{"compound": "ordered Hf0.5Ti0.5S0.5Se1.5", "space_group": "P3m1, No. 156", "method": "PBE+D3(BJ)", "ΔEf [eV/atom]": -1.27}
{"compound": "ordered In0.5Sc0.5N", "space_group": "I-42d, No. 122", "method": "PET-MAD-S 1.6 (machine-learned potential)", "ΔEf [eV/atom]": -0.98}
{"compound": "Ga3AlN3Sb", "space_group": "Pmm2", "method": "r2SCAN", "ΔEf [eV/atom]": -0.53}
{"compound": "ordered W0.375Mo0.625N", "space_group": "Cm, No. 8", "method": "r2SCAN", "atomic volume [A^3/atom]": 10.2}
{"compound": "As2Ga3P", "space_group": "Imm2, No. 44", "system": "-0.75% strain applied along the [001] axis", "method": "GFN1-xTB (tight binding)", "min. optical phonon freq. at Γ (imag. as negative) [1/cm]": 64.57}
{"compound": "Al4B2N3Sb3", "space_group": "P3m1, No. 156", "system": "keeping the Al4B2N3As3 lattice", "method": "rev-vdW-DF2", "average nearest-neighbor distance [Å]": 2.041, "d_avg (Sb site to first-shell neighbours) [Å]": 2.410}
{"compound": "BaP4V4", "space_group": "Cmce, No. 64", "method": "PBE", "maximum local spin moment [μB]": 1.770}
{"compound": "O3-NaS2Ti", "method": "PBE", "remark": "doubtful", "average DOS within approximately ±0.2 eV of the Fermi level [states/eV per atom]": 0.513, "spin polarization P close to the Fermi level [%]": 33.93}
{"compound": "CCrNNb", "space_group": "P3m1, No. 156", "method": "PBE", "cell parameter a [Å]": 2.856, "lattice parameter c [Å]": 5.524, "D_calc [g/cm^3]": 7.276, "average nearest-neighbor distance [Å]": 2.103, "shortest Cr–neighbor distance in the first coordination shell [Å]": 2.056, "largest Cr–ligand distance in the first coordination shell [Å]": 2.078}
{"compound": "ordered BaCd0.5Hg0.5Te2", "space_group": "Pmn2_1, No. 31", "method": "HSE06@PBE", "calculated electronic band gap [eV]": 1.62}
{"compound": "PVO4", "space_group": "Cmmm", "system": "-1.2% biaxial strain in the (001) plane", "experimental value": "unstrained PVO4 (Cmcm): ordered moment = 0.8 μB (for V, 2 K, neutron powder diffraction)", "method": "PBEsol", "average DOS within approximately ±0.4 eV of the Fermi level [states/eV per atom]": 0.345, "maximum local spin moment [μB]": 1.084, "E(ε) − E(0) [meV/atom]": 4.074, "mean in-plane stress σ∥ (positive = tensile) [GPa]": -6.629}
{"compound": "Cs2F6Ni", "space_group": "Fm-3m, No. 225", "method": "PBE", "polycrystalline longitudinal elastic wave velocity vl [km/s]": 2.536, "Debye characteristic temperature from elastic data [K]": 158.6}
{"compound": "C5GeSn6", "space_group": "P3m1, No. 156", "method": "PET-OMAD-S (machine-learned potential)", "remark": "doubtful: it includes the strain energy of another functional's geometry", "ΔEf [eV/atom]": 0.74}
{"compound": "ordered In0.75Ga0.25Sb", "space_group": "P-43m, No. 215", "method": "PBE", "remark": "doubtful", "min. optical phonon freq. at Γ (imag. as negative) [1/cm]": 34.27}
{"compound": "Sc5Al3N8", "space_group": "R-3m", "system": "at 4 GPa", "method": "r2SCAN", "change in cell volume [%]": -1.661}
{"compound": "ordered PbZr0.5Hf0.5O3", "space_group": "I4mm, No. 107", "method": "PBEsol+U", "calculated electronic band gap [eV]": 2.17}